First-principles data

crystal & space group & case & functional & remark & result & lab value \\
\hline
AuPtGe8 & C222, no. 21 & - & GGA-PBEsol & doubtful & density of states within about 0.4 eV of the Fermi level 0.355 states/eV per atom & - \\
Sn2Ag2Sr & I4/mmm, no. 139 & neutral Sr-on-Sn antisite (Sr(Sn)), 25-atom host supercell & PBE+D3(BJ) & - & density of states within about 0.4 eV of the Fermi level 0.342 states/eV per atom & - \\
Ti4Sb3 & I-43d & Cd substituting for Sb, 1 in 12 & GGA-PBEsol & - & density of states within about 0.4 eV of the Fermi level 0.873 states/eV per atom & - \\
AuCu3-type YIn3 & Pm-3m & - & r²SCAN & - & density of states within about 0.4 eV of the Fermi level 0.387 states/eV per atom & - \\
MoPt & Pmma & - & GGA-PBE & doubtful: the average over energy may be far from the value at the Fermi level itself, and can even change the other way & density of states within about 0.4 eV of the Fermi level 0.683 states/eV per atom & - \\
VTi2HfO8 & Cmm2, no. 35 & neutral O vacancy (Vac(O)) (site 4 of 4), 24-atom host supercell & GGA-PBEsol & - & density of states within about 0.4 eV of the Fermi level 0.316 states/eV per atom; spin polarisation near the Fermi level 81.04 %; net spin moment of the cell 4 μB; largest spin moment on one atom 1.203 μB & - \\
MoTa3Se8 & Cm, no. 8 & P substitutional on Se (P(Se)) (site 7 of 8), dopant: P, 12.5% & r²SCAN & - & density of states within about 0.4 eV of the Fermi level 0.512 states/eV per atom & - \\
LuLaB8 & Pmc21 & - & LDA & - & density of states within about 0.4 eV of the Fermi level 0.123 states/eV per atom & - \\
ordered GaAs0.25Sb0.75 & R3m, no. 160 & neutral As vacancy (V(As)), 32-atom host supercell & GGA-PBEsol & doubtful & density of states within about 0.4 eV of the Fermi level 0.161 states/eV per atom & - \\
rhombohedral Cr2Se3 & - & - & GGA-PBEsol & - & density of states within about 0.4 eV of the Fermi level 0.312 states/eV per atom; spin polarisation near the Fermi level 87.96 %; largest spin moment on one atom 2.893 μB & ordered moment = 2.6 μB (for Cr, 6.5 K, quoted from the magnetic structure study of Adachi et al.) \\
delta-MoN & P63mc & - & GGA-PBE & - & density of states within about 0.4 eV of the Fermi level 0.408 states/eV per atom & - \\
Ni3Fe & I4/mmm & - & r²SCAN+rVV10 & - & density of states within about 0.4 eV of the Fermi level 0.743 states/eV per atom; spin polarisation near the Fermi level -63.05 %; largest spin moment on one atom 3.083 μB & Ni3Fe (phase not stated): ordered moment = 2.97 μB (for Fe, ordered alloy, order about 0.9 assumed, neutron diffraction) \\
Sn3CGe2 & P3m1, no. 156 & - & rev-vdW-DF2 & - & density of states within about 0.4 eV of the Fermi level 0.159 states/eV per atom & - \\
NbAl & Cmmm & Zn substituting for Al (site 2 of 2), 8.33% Zn & GGA-PBEsol & - & density of states within about 0.4 eV of the Fermi level 0.541 states/eV per atom & - \\
Co3S4 & I4_1/amd, no. 141 & - & GGA-PBEsol & - & density of states within about 0.4 eV of the Fermi level 0.594 states/eV per atom & - \\
Sr5Sb2PO12 & P-1 & - & LDA & - & density of states within about 0.4 eV of the Fermi level 0.096 states/eV per atom & - \\
Cr5Te8 & C2/m, no. 12 & - & LDA & doubtful & density of states within about 0.4 eV of the Fermi level 0.487 states/eV per atom & - \\
NiCoSi4 & I4_1/amd, no. 141 & - & GGA-PBEsol & - & density of states within about 0.4 eV of the Fermi level 0.190 states/eV per atom & - \\
AuTlP2 & R3m, no. 160 & neutral Au vacancy (V(Au)), 28-atom host supercell & optB88-vdW & - & density of states within about 0.4 eV of the Fermi level 0.453 states/eV per atom & - \\
Fe & I4/mmm, no. 139 & neutral interstitial O (O(i)), 32-atom host supercell & optB86b-vdW & - & density of states within about 0.4 eV of the Fermi level 1.337 states/eV per atom; spin polarisation near the Fermi level 2.66 %; net spin moment of the cell 3.95 μB; largest spin moment on one atom 1.642 μB & - \\
SnGeSi & P3m1, no. 156 & Al substitutional on Sn (Al(Sn)) (next to 4 Ge), sublattice concentration 1/8 & rSCAN & - & density of states within about 0.4 eV of the Fermi level 0.136 states/eV per atom & - \\
CoPdO2 delafossite & - & Cu substitutional on Co (Cu(Co)), sublattice concentration 1/7 & GGA-PBE & - & density of states within about 0.4 eV of the Fermi level 0.444 states/eV per atom; spin polarisation near the Fermi level -10.73 %; net spin moment of the cell 1.503 μB; largest spin moment on one atom 0.662 μB & - \\
Ni2CoSi6 & Immm, no. 71 & - & SCAN & - & density of states within about 0.4 eV of the Fermi level 0.147 states/eV per atom & - \\
Sr2SbVO6 & Pm, no. 6 & - & GGA-PBE & doubtful & density of states within about 0.4 eV of the Fermi level 0.244 states/eV per atom & - \\